First-principles data

We ran SOGGA on thortveitite-type In2Si2O7 (+2% [001] uniaxial strain, lateral dimensions fixed) (remark: without LO-TO splitting) and found that its maximum zone-center phonon frequency (no LO-TO splitting) is 1112 1/cm. When unstrained In2Si2O7 (C2/m) is measured, the highest zone-centre phonon is 1175 cm⁻¹ (infrared spectroscopy).